First-principles data

Within r²SCAN, cubic Li2PdIn [F-43m] (on the lattice of Li2PdAl) is found to have a N(E) within ~0.2 eV of EF of 0.318 states/eV per atom and an average Fermi velocity of 10.10 10⁵ m/s.

Within PET-MAD-S 1.6 (machine-learned potential), cubic scandium monotelluride [Fm-3m] is found to have a V/N of 25.4 Å³ per atom. When ScTe (P63/mmc) is measured, the volume is 24.71 Å³/atom (293 K, diffraction).

Within MACE-MPA-0 (machine-learned potential), tetragonal Cu2MnPtS4 [I-42m] is found to have a lowest Γ-point phonon frequency excluding acoustic modes (imaginary reported as negative) of 45.73 cm⁻¹.

Within GGA-PBE, CuIn [P4/mmm] (started as Cmmm) is found to have a ΔEf of 0.15 eV/atom.

Within PET-OMAD-S (machine-learned potential), α′-Ag3In [Pm-3m] (remark: without LO-TO splitting) is found to have a highest-frequency Γ mode without LO–TO splitting of 157 cm⁻¹.

Within SevenNet-l3i5 (machine-learned potential), tetragonal Ba2CoNiSe4 [P4mm] is found to have a K0 of 47 GPa.

Within r²SCAN+rVV10, rhombohedral TiVC2 [R-3m] is found to have a N(E) within ~0.2 eV of EF of 0.410 states/eV per atom and an average Fermi velocity of 4.235 10⁵ m/s.

A two-dimensional crystal of cadmium iodide was studied in r²SCAN, where its ⟨dNN⟩ equals 3.013 Å, its z_max − z_min of the atomic positions equals 3.438 Å, its unit-cell parameter a equals 4.287 Å and its mean bond length between the Cd site and its 6 nearest neighbours equals 3.013 Å.

Within GGA-PBEsol, WMoN2 [C2/m] (+0.8% uniaxial strain along [010]) is found to have a longest center-to-vertex distance in the W coordination polyhedron of 2.179 Å and a mean transverse normal strain of -0.192 %.

Within GGA-PBE, AlIn3PAs3 [Pm] (at 4.5 GPa) is found to have a V/N of 25.2 Å³ per atom.

Sb2Te3 [Pnma] (+2% biaxial strain in the (100) plane) was studied in PBE+D3(BJ), where its V/N equals 32.3 Å³ per atom. In experiments on unstrained Sb2Te3 (R-3m), the volume is 31.24 Å³/atom (diffraction).

tetragonal Pb2TiZrO6 [P4/mmm] was studied in GGA-PBEsol (remark: doubtful), where its average electron effective mass equals 0.75 mₑ.

Within r²SCAN+rVV10, hexagonal NbWMo2Se8 [P-6m2] (+1.5% uniaxial strain along [1-100]) is found to have a N(E) within ~0.4 eV of EF of 0.219 states/eV per atom.

Within GGA-PBEsol, tetragonal WTeO6 [P4mm] is found to have a V/N of 13.5 Å³ per atom.

tetragonal VWO5 [I4mm] was studied in PW91, where its N(E) within ~0.2 eV of EF equals 0.317 states/eV per atom.

A two-dimensional crystal of molybdenum disulphide (+3% uniaxial strain along a shortest lattice vector, other dimensions held) was studied in GGA-PBE, where its lowest Γ-point phonon frequency excluding acoustic modes (imaginary reported as negative) equals 269.4 cm⁻¹.